First-principles data

Q: What does rev-vdW-DF2 give for Hf4AgZnAl6 in C2/m?
A: The volume per atom is 17.2 Å3/atom.

Q: What does r²SCAN give for cubic SrHfO3 in Pm-3m?
A: The ΔE (vs. Cmcm phase) is 27.08 meV atom⁻¹.

Task: estimate the SevenNet-0 (machine-learned potential) result for trigonal Co$_{3}$NiSiGe in P3m1, no. 156.
Answer: G$_{Hill}$ 24.55 GPa, Young's modulus E in the Hill approximation 70.66 GPa, C11 272.7 GPa, C12 209.4 GPa, C13 122.9 GPa and C33 292.0 GPa

Q: What does DFT-LDA give for TaPtS2Se2 in C2/m?
A: The volume per atom is 19.9 Å3/atom.

Task: estimate the PET-OMat-S (machine-learned potential) result for tetragonal Cd$_{2}$Co$_{3}$O$_{5}$ in I$\bar{4}$m2, no. 119.
Answer: K$_{0}$ 112 GPa

Q: What does WC give for HgZn3S4 in Pm (at 3 GPa)?
A: The calculated band gap E$_{g}$ is 1.19 eV.

Q: What does GGA-PBE give for rhombohedral In$_{2}$PBi in R3m, no. 160 (using the In$_{2}$PSb cell parameters)?
A: The electronic density of states near the Fermi level (within about 0.2 eV) is 0.157 states/eV per atom and the average Fermi velocity is 3.686 10⁵ m/s.

Task: estimate the r²SCAN result for B2 ZrRu in Pm-3m.
Answer: volume per atom 17.3 Å3/atom
In the lab, it shows a volume of 17.21 Å³/atom (diffraction).

Task: estimate the GGA-PBEsol result for monoclinic Mg$_{2}$Zn$_{2}$SeTe$_{3}$ in Pm, no. 6 ((001) biaxial strain, ε = +3%).
Answer: m$_{e}$* 0.10 m0

Task: estimate the PET-MAD-S 1.6 (machine-learned potential) result for a two-dimensional crystal of SnGeSb$_{4}$Te$_{8}$ (+2% uniaxial strain along the shortest lattice vector).
Answer: energy relative to the unstrained structure 1.769 meV atom⁻¹ and in-plane uniaxial stress (+ tensile, − compressive) 1.228 N/m

Q: What does DFT-LDA give for rhombohedral RuCo$_{3}$Si$_{4}$ in R3, no. 146?
A: The volume per atom is 11.0 Å3/atom.

Task: estimate the PBE+SOC result for a two-dimensional crystal of MoReS$_{2}$Se$_{2}$ (+4.5% in-plane uniaxial strain perpendicular to the shortest lattice vector) (remark: doubtful).
Answer: WF 4.87 eV

Task: estimate the PW91 result for FePd6Ag in P4/mmm.
Answer: electronic density of states near the Fermi level (within about 0.2 eV) 1.023 states/eV per atom, near-E$_{F}$ spin polarization -28.28 % and maximum atom-resolved spin moment 3.342 μ_B

Q: What does GGA-PBEsol give for orthorhombic La$_{2}$Sc$_{3}$N$_{5}$ in Immm, no. 71?
A: The electronic density of states near the Fermi level (within about 0.2 eV) is 0.088 states/eV per atom.

Q: What does GGA-PBEsol give for trigonal CoCu$_{3}$In$_{4}$ in P3m1, no. 156?
A: The cell length a is 3.070 angstrom, the lattice constant c is 17.38 angstrom, the mass per unit volume is 8.295 g/cm³ and the mean nearest-neighbour (NN) spacing is 2.655 angstrom.

Q: What does GGA-PBE give for rhombohedral LiInHf$_{2}$O$_{6}$ in R3, no. 146?
A: The calculated band gap E$_{g}$ is 4.12 eV.

Q: What does GGA-PBE give for α-aluminum hydride (at 3 gigapascals)?
A: The calculated E$_{g}$^dir is 2.818 eV.
In the lab, AlH3 (R-3c) at ambient pressure shows an optical gap of 3.72 eV (powder, UV-vis diffuse reflectance absorption edge).

Task: estimate the GGA-PBE result for a two-dimensional crystal of Bi$_{3}$O$_{4}$.
Answer: electronic density of states near the Fermi level (within about 0.2 eV) 0.167 states/eV per atom

Task: estimate the HSE06@PBE result for monoclinic NaAgLi$_{2}$H$_{8}$N$_{4}$ in C2, no. 5 (+1.2% [001] uniaxial strain).
Answer: calculated E$_{g}$^dir 4.112 eV

Task: estimate the GGA-PBE result for Hf2GeSiO8 in I-4 (-1% biaxial strain in the (100) plane).
Answer: energy relative to the unstrained structure 2.383 meV atom⁻¹ and mean in-plane stress (negative in compression) -3.643 GPa

Q: What does GGA-PBEsol give for rhombohedral Sn$_{3}$SiGe$_{4}$ in R3, no. 146 ((0001) biaxial strain, ε = +1%)?
A: The volume per atom is 23.5 Å3/atom.

Task: estimate the r2SCAN+rVV10 result for silicon-I (at 1.5 gigapascals).
Answer: K$_{0}$ 106 GPa
In the lab, Si (Fd-3m) at ambient pressure shows a bulk modulus of 97.7 GPa.

Task: estimate the rSCAN result for hexagonal iron monoantimonide (FeSb) in P6$_{3}$/mmc, no. 194 (remark: doubtful).
Answer: electronic density of states near the Fermi level (within about 0.4 eV) 1.181 states/eV per atom

Q: What does GGA-PBE give for tetragonal calcium tungstate (CaWO$_{4}$) in I4$_{1}$/a, no. 88 ((001) biaxial strain, ε = -1%)?
A: The calculated band gap E$_{g}$ is 4.14 eV.